Within DFT (PBEsol), Au [R-3m] is found to have an atomic volume of 17 Å³ per atom. Measurements on Au (Fm-3m) find a volume of 16.88 Å³/atom (293 K, diffraction).
Within SevenNet-l3i5+D3(BJ) (machine-learned potential), SrVF6 [No. 166] is found to have a lowest optical-branch frequency at the BZ center (negative for an imaginary mode) of -30.77 cm-1.
Within PET-MAD-S 1.6 (machine-learned potential), CuGe2P3 [No. 44] is found to have a compression modulus of 77 GPa. As measured, CuGe2P3 (E1, F-43m) has a bulk modulus of 86.7 GPa.
Within DFT-LDA, TaNi [No. 123] is found to have a Debye characteristic temperature from elastic data of 288.5 K.